Calculated properties

At the r2SCAN level, a (01-18)-oriented surface of iron cobalt germanide Fe6CoGe in #160 shows an E_surf of 2.21 J m-2.
In experiments on TaN (P-62m), the Young's modulus is 575.65 GPa (ε, 293 K). According to r2SCAN+rVV10, tantalum mononitride in #189 has a shear modulus G of 203 GPa and a modulus of elasticity of 505 GPa.
At the r2SCAN level, the dysprosium thulium sulfide Dy2Tm3S6 in #12 shows a volumetric mass density of 7.04 g/cc, a decomposition energy (negative if stable) of -3 meV per atom and a total density of states (TDOS) at E_F of 0.33 per eV per atom.
According to r2SCAN, YTa(PO4)2(SeO4) in #9 has a formation energy from the elements of -2.39 eV/atom.
At the r2SCAN+U level, the lithium manganese titanium oxide LiMnTiO4 in #15 shows a magnetic moment per atom of 0.00 Bohr magnetons per atom.
According to r2SCAN, the Ca-Ni-Zn compound CaNi6Zn6 in #71 has a cell volume per atom of 13.2 Å³/atom.
According to r2SCAN, a (11-20)-oriented surface of Mn-Fe-Ga compound MnFe4Ga in #156 has an E_surf of 1.93 J m-2.
According to r2SCAN, the Y-Ag-Al compound Y2AgAl3 in #8 has a formation energy of the most stable exchange antisite pair of 0.02 eV.
Experiment gives Cu2TiTe3 (C2/m) a volume of 23.34 Å³/atom (diffraction). According to r2SCAN, the copper titanium telluride Cu2TiTe3 in #12 has a cell volume per atom of 23.7 Å³/atom.
At the PBEsol level, the hafnium zirconium nitride Hf12ZrN7 in #148 shows a shear modulus G of 79 GPa and a modulus of elasticity of 207 GPa.
According to HSEsol, the mercury zinc tin selenide Hg7Zn24SnSe32 in #8 has a formation energy from the elements of -0.70 eV/atom.
According to r2SCAN, the Na-Li-Bi compound NaLiBi2 in #123 has a cell volume per atom of 26.2 Å³/atom.
According to r2SCAN+rVV10, a (211)-oriented surface of lanthanum aluminum germanide La2AlGe2 in #71 has an E_surf of 1.08 J m-2.
At the r2SCAN level, the Mn-Pt compound Mn3Pt7 in #65 shows a maximum local moment m_max of 4.08 μ_B, a magnetization of 0.00 T, an absolute value of the spin polarization at E_F of 0.00 % and a ferromagnetic stabilization energy relative to the lowest competing magnetic order of -60 meV per magnetic atom.
At the HSE06+D3 level, the copper cadmium gallium telluride CuCd2GaTe4 in #121 shows a cell volume per atom of 29.7 Å³/atom.
According to r2SCAN+rVV10, the thallium bismuth chloride Tl3BiCl6 in #84 has a volumetric mass density of 5.92 g/cc, a decomposition energy (negative if stable) of 11 meV per atom and an atomisation energy per atom of 3.00 eV/atom.
According to rev-vdW-DF2, SbTe2 (01-12) in #164 has an E_surf of 0.35 J m-2.
At the the study of adsorption in HSE06+D4 (starting from r2SCAN's structures) level, the (001) surface of ZrNi2Si2 in I4/mmm shows a ΔE_ads(CH3) at the HSE06-D4 level of -0.58 eV.
According to r2SCANh, the strontium manganese fluoride SrMn2F6 in #162 has a magnetic moment per atom of 1.11 Bohr magnetons per atom.
At the r2SCAN+rVV10, without spin-orbit coupling, averaged at 300 K, over all directions level, the lithium zirconium sulfide Li2ZrS3 in #12 shows a mean hole effective mass m_h* of 0.91 m_e.
At the r2SCAN level, the Nb-Au compound NbAu in #67 shows a volumetric mass density of 13.63 g/cc, a decomposition energy (negative if stable) of 39 meV per atom, an atomisation energy per atom of 5.04 eV/atom and a total density of states (TDOS) at E_F of 0.64 per eV per atom.
At the r2SCAN level, BaSe3 in P-421m shows a bulk elastic modulus of 33 GPa.
According to r2SCAN, a (010)-oriented surface of sodium silver germanide NaAgGe in #62 (remark: on (010), next to Ag, Ge and Na) has a final-state energy for H2 dissociation onto adjacent sites (r2SCAN) of -0.08 eV.
At the r2SCAN+rVV10 level, the Ca-Pd-Cu compound CaPdCu in #62 shows a cell volume per atom of 18.7 Å³/atom.
At the r2SCAN level, Ni2GaS3 in I-4m2 shows a magnetic moment per atom of 0.00 Bohr magnetons per atom.
At the r2SCAN level, MoSi2-type Zr2Pd in #139 shows a formation energy from the elements of -0.49 eV/atom.
At the r2SCAN level, the Ca-Au-Zn compound Ca2Au9Zn3 in #21 shows a calculated band gap of 0.00 eV.
At the r2SCAN level, the Ta-Co-Ir compound TaCoIr in #194 shows a bulk elastic modulus of 275 GPa.
According to the study of a defect (r2SCAN+rVV10, against HSE06's band edges, with one trapped carrier's self-interaction removed), P_i in magnesium mercury telluride Mg2HgTe3 in #9 has an E_form (mid-gap Fermi level, growth conditions favoring the defect) of 2.25 eV and a formation energy of the interstitial with the Fermi level at midgap, referenced to the pure element of 2.25 eV.
At the r2SCAN, against HSE06's band edges level, Ag_Al in GaAlAsP in #160 shows a deepest defect transition level, from the nearer of the VBM and CBM of 0.86 eV.
At the HSE06 level, Ga2GeSe in I-42d shows a calculated band gap of 1.19 eV.
Experiment gives Ba2SiO4 (Pnma) a density of 5.48 g/cm³ (Eu2+-activated phosphor). At the r2SCAN+rVV10 level, β-K2SO4-type dibarium silicate shows a volumetric mass density of 5.53 g/cc, a decomposition energy (negative if stable) of -83 meV per atom and an atomisation energy per atom of 6.28 eV/atom.